When Al4 Li1 Ni2 (P4/mmm) is calculated with GGA-PBEsol, the resistivity at 300 K of a square wire 8 nm wide is 15.4 μΩ cm.

When KRuAs (P4/nmm) is calculated with r2SCAN+rVV10, the volume is 28.1 Å³ per atom.

When Br1 K3 S1 (Pm-3m) is calculated with HSE, the theoretical least direct gap is 2.67 eV.

We ran HSE on Na2InBr3 (Immm) and found that its theoretical least direct gap is 3.02 eV.

When yttrium niobate (I4₁/amd) is calculated with HSE, the electronic permittivity is 3.58, the lowest optical vibration at Γ is 100 cm⁻¹ and the highest vibration at Γ, with the longitudinal shift is 924 cm⁻¹.

We ran r2SCAN+rVV10 on Hf2 Lu1 Ru3 Si3 (Ima2) and found that its highest plasma frequency of any direction is 4.29 eV and its difference between the highest and the lowest plasma frequency is 3.05 eV.

We ran HSE on Cs3Ir2Br9 (P63/mmc) and found that its theoretical least direct gap is 2.84 eV and its theoretical band gap with spin-orbit coupling is 2.61 eV.

When Cs1 H3 Zn1 (Immm) is calculated with r2SCAN+rVV10, the formation energy is -0.23 eV per atom.

When cesium triborate (P2₁2₁2₁) (gap: HSE06, wavelength: 589, thickness: 500) is calculated with r2SCAN with independent particles and HSE06's gap, where absorption reaches 1 per μm (remark: 0.60 eV above the gap), the photon energy at which absorption reaches 1 per μm is 7.82 eV.

We ran r2SCAN+rVV10 on Ba2CaBr6 (P-62m) and found that its volume is 30.7 Å³ per atom.

When Ca1 Mg5 Sb4 (I-4m2) is calculated with r2SCAN+rVV10 (remark: without LO-TO splitting), the highest zone-center phonon is 295 cm⁻¹.

When Sc3N2S (P63/mmc) is calculated with r²SCAN, the phonon-limited resistivity at 300 K along the best direction in r2SCAN is 11.98 μΩ cm, the ratio of the highest to the lowest resistivity by direction in r2SCAN is 32.73, the phonon-limited resistivity at 77 K by Ziman's formula in r2SCAN is 0.67 μΩ cm, the rise of the phonon-limited resistivity with temperature at 300 K in r2SCAN is 0.481 % per K, the Drude lifetime of the electrons at 300 K in r2SCAN is 22.7 fs and the plasma energy in r2SCAN is 3.49 eV.

When PrAgAs2 (Pnma) is calculated with PBEsol, quasi-harmonic to first order, the mean linear thermal expansion from 300 to 1000 K by PBEsol is 12.3 10⁻⁶/K, the mean linear thermal expansion at 300 K by PBEsol is 12.1 10⁻⁶/K, the mean Grüneisen parameter at 300 K by PBEsol is 1.59 and the thermal pressure coefficient at 300 K by PBEsol is 3.00 MPa/K.

When 2H-PbI2 (P-3m1) is calculated with vdW-DF3-opt2, the magnetic moment is 0.00 μB per atom.

When triclinic bismuth niobate is calculated with r²SCAN, the static dielectric constant is 45.6. Experiment gives BiNbO4 (Pnna) a static permittivity of 42 (with 0.75 wt% of V₂O₅ added, by microwave dielectric measurement, on a polycrystal over 94% dense).

When Pd3 Sb1 Sr1 (P4mm) is calculated with r²SCAN, the volume is 21.9 Å³ per atom.

When K1 Li5 Se3 (Imm2) is calculated with r2SCAN, of the electrons alone, the birefringence is 0.016 and the refractive index is 1.984.

When Al1 F6 Ga1 (Imma) is calculated with r2SCAN+rVV10, the formation energy is -3.39 eV per atom.

When LiBaH3 (Pm-3m) is calculated with G0W0 with spin-orbit coupling, the theoretical band gap is 4.28 eV.

When B7 W2 (P6₃/mmc) is calculated with r²SCAN, the volume is 8.5 Å³ per atom.

We ran r²SCAN on Ca2 Mg1 Pt2 (Immm) and found that its magnetic moment is 0.00 μB per atom.

We ran LDA on Ta3 Te2 (I4/mmm) and found that its density is 12.39 g/cm³ and its states at Fermi level is 0.46 per eV per atom.

We ran r2SCAN, averaged at 300 K on double perovskite cesium silver antimony chloride and found that its mean hole mass is 0.479 mₑ.

We ran r2SCAN+rVV10 on TlICl (P4/nmm) and found that its volume is 34.4 Å³ per atom.